First-principles data

Q: What does r2SCAN give for MgCa3O (space group Pm-3m)?
A: The atomic volume is 24 Å³/atom.

Task: estimate the PBE0 result for Al2MgGeN4 (space group I-42m).
Answer: enthalpy of formation -1.0 eV per atom

Task: estimate the r2SCAN result for the SnAu3(101) surface (space group I4/mmm) (remark: perhaps lowered by a distortion).
Answer: surface energy σ 0.5 J/m2

Q: What does HSEsol give for KGe26Te27 (space group Fm-3m) (no spin)?
A: The calculated band gap Eg is 0.0 eV.

Q: What does r2SCAN give for the MoTiN2(10-11) surface (space group P6_3/mmc)?
A: The work function φ is 2.9 eV.

Q: What does r2SCAN give for SnZr2C MAX phase?
A: The ρ is 7.19 g/cm^3, the cohesive energy (E_coh) is 6.44 eV per atom and the electronic density of states at the Fermi level N(EF) is 0.39 per eV per atom.
In the lab, SnZr2C (P63/mmc) shows a density of 7.16 g/cm³ (211 MAX phase, theoretical density from lattice parameters).

Q: What does r2SCAN give for the AlPt2Mg(110) surface (space group P4/mmm)?
A: The work function φ is 4.5 eV.

Task: estimate the r²SCAN+U result for ReNi12Ca7O32 (space group Cm).
Answer: K0 125 GPa

Q: What does the study of doping limits (r²SCAN, against HSE06's band edges) give for Sn5Zn2Hg3Cu10S20 (space group C2)?
A: The n-type pinning energy below the CBM is 0.17 eV and the p-type dopability limit above the valence band edge is 0.22 eV.

Task: estimate the DD-r²SCANH with spin-orbit coupling result for sulvanite-type VCu3Te4.
Answer: calculated band gap Eg 1.1 eV

Q: What does r²SCAN+rVV10 give for Ta2Cr2O11 (space group R-3m)?
A: The magnetic moment is 0.0 μB/atom.

Q: What does r2SCAN give for DyFeCo3Ga (space group P2/m) (remark: 4f moments left out)?
A: The magnetic moment is 0.0 μB/atom.

Task: estimate the r²SCAN+U, scaled to measurement result for ZnMg2S3 (space group Cc).
Answer: Mn²⁺ emission energy (r2SCAN+U) 2.29 eV

Task: estimate the r2SCAN result for Nb8FeRh23 (space group P4/mmm).
Answer: maximum on-site magnetic moment 2.86 μ_B, magnetic polarization J 0.00 T, spin polarization ratio at the Fermi energy (absolute value) 0.00 % and lowest energy among non-FM spin configurations, referenced to FM -4 meV per magnetic atom

Task: estimate the r2SCAN result for fcc Fe (space group Fm-3m).
Answer: maximum on-site magnetic moment 2.93 μ_B, magnetic polarization J 2.70 T, spin polarization ratio at the Fermi energy (absolute value) 65 % and lowest energy among non-FM spin configurations, referenced to FM 296 meV per magnetic atom
Measurements on it find an ordered moment of 0.7 μB (γ, for Fe, neutron diffraction). Measurements on Fe (fcc, Fm-3m) find a saturation moment per atom of 2.5 μB (film, metastable fcc, epitaxial, high-spin, lattice constant 3.65 A).

Task: estimate the r²SCAN+rVV10 result for La2AsS (space group R-3m).
Answer: enthalpy of formation -2.2 eV per atom

Task: estimate the r²SCAN+DMFT at 600 K with no U on the anions, paramagnetic result for tetragonal spinel Rh2CuO4 (double counting: following, kelvin: 600) (remark: with its metals' d counts shifted unequally).
Answer: DMFT mass renormalization 1.19

Task: estimate the r2SCAN result for SnAlFe6 (space group P4/mmm).
Answer: elastic shear modulus 39 GPa and elastic modulus (E) 107 GPa

Q: What does PBEsol give for the Al3Pd4La2(130) surface (space group Cmce)?
A: The surface energy σ is 1.3 J/m2.

Task: estimate the r²SCAN+rVV10 result for Co3ScC (space group Pm-3m).
Answer: maximum on-site magnetic moment 1.22 μ_B, magnetic polarization J 0.66 T, spin polarization ratio at the Fermi energy (absolute value) 26 % and lowest energy among non-FM spin configurations, referenced to FM 16 meV per magnetic atom

Task: estimate the r2SCAN result for quadruple perovskite Fe4Cu3YO12 (space group Im-3).
Answer: calculated band gap Eg 0.0 eV

Task: estimate the r2SCAN result for the NaCl-type MnTe(311) surface (remark: perhaps lowered by a distortion).
Answer: surface energy σ 0.4 J/m2

Q: What does r²SCAN+rVV10 give for NbTe2 (space group R3m)?
A: The energy per unit area required to peel a layer from the bulk is 22.47 meV/Å².

Task: estimate the the study of adsorption in HSE06 (starting from r²SCAN's structures) result for the stannite HgCu2GeTe4(102) surface (space group I-42m) (slab: large) (remark: at this coverage).
Answer: HSE06-calculated hydrogen adsorption energy ΔE_H -0.18 eV

Task: estimate the r2SCAN result for AuAsN2 (space group I-42d).
Answer: atomic volume 13 Å³/atom

Task: estimate the r2SCAN result for CCTO (Ti4Cu3CaO12).
Answer: atomic volume 10 Å³/atom
Experiment gives it a volume of 10.15 Å³/atom (diffraction).

Q: What does r²SCAN+rVV10 give for NaZnAs (space group P4/nmm)?
A: The particle elongation (Gibbs–Wulff construction) is 1, the Wulff shape flatness is 1.75, the Wulff area ratio A_{hkl}/A_total for the dominant form is 37 %, the mean surface energy of the equilibrium morphology is 0.54 J/m2, the formation energy of a 5 nm nanoparticle is -0.440 eV per atom and the Wulff crystal sphericity is 0.89.

Task: estimate the HSE06 result for bunsenite (NiO).
Answer: calculated band gap Eg 4.6 eV
Measurements on it find a band gap of 4.3 eV (rocksalt (cubic)).

Q: What does r2SCAN give for ordered CaSe0.2S0.8 (space group I4/mmm)?
A: The ρ is 2.85 g/cm^3, the energy relative to competing phases is 8 meV/atom and the cohesive energy (E_coh) is 4.90 eV per atom.

Q: What does r²SCAN+U give for triclinic VFeO4 (space group P-1)?
A: The maximum on-site magnetic moment is 3.99 μ_B, the magnetic polarization J is 0.00 T and the lowest energy among non-FM spin configurations, referenced to FM is -10 meV per magnetic atom.
In the lab, VFeO4 (P-1) shows an ordered moment of 4.51 μB (for Fe, the largest of three sites, along the ellipse's major axis, at 2 K, by neutron diffraction).

Task: estimate the r²SCAN+rVV10 result for the (110) surface of CdSiSb2 (space group I-42d).
Answer: valence band maximum below the vacuum level 4.9 eV

Task: estimate the r2SCAN result for PdYSi (space group Pmmn).
Answer: K0 118 GPa